Simulation summary

Compound & Space group & Method & Bulk modulus K [GPa] & experiment \\
\hline
V4SiN3 & P63/mmc & DFT (PBEsol) & 260 & - \\
GeZr & Pnma, No. 62 & DFT (r2SCAN) & 132 & - \\
AcBi$_2$Pd$_2$ & P2$_1$/m, No. 11 & r²SCAN+rVV10 & 87 & - \\
O$_5$Sc$_2$Ti & Amm2, No. 38 & DFT (r2SCAN) & 171 & - \\
Hg$_5$Pb & Pmmn, No. 59 & r²SCAN+rVV10 & 40 & - \\
BeCd$_3$S$_4$ & Pmn2$_1$, No. 31 & DFT (r2SCAN) & 68 & - \\
AlCo$_2$ & P$\bar{3}$m1, No. 164 & DFT (r2SCAN) & 177 & - \\
F$_4$NaTi & Pbcn, No. 60 & r²SCAN+U & 53 & - \\
AsBiTe$_3$ & P2$_1$/m, No. 11 & r²SCAN+rVV10 & 30 & - \\
Se$_4$Ta$_5$ & I4/m, No. 87 & DFT (r2SCAN) & 142 & - \\
C$_2$CoLi$_2$O$_6$ & P2$_1$/c, No. 14 & r²SCAN+U & 70 & - \\
YAl3O6 & C2/c & DFT (r2SCAN) & 171 & - \\
Fe$_3$Pd$_4$ & I4/mmm, No. 139 & DFT (r2SCAN) & 179 & - \\
V$_3$Zn$_2$ & I4/mmm, No. 139 & DFT (r2SCAN) & 122 & - \\
MnO$_3$Sr & Pm$\bar{3}$m, No. 221 & DFT (r2SCAN) & 193 & MnO3Sr (6-layer polytype, P63/mmc): bulk modulus = 143.7 GPa (powder, synchrotron XRD in diamond anvil cell) \\
AgHf & P4/nmm, No. 129 & DFT (r2SCAN) & 127 & - \\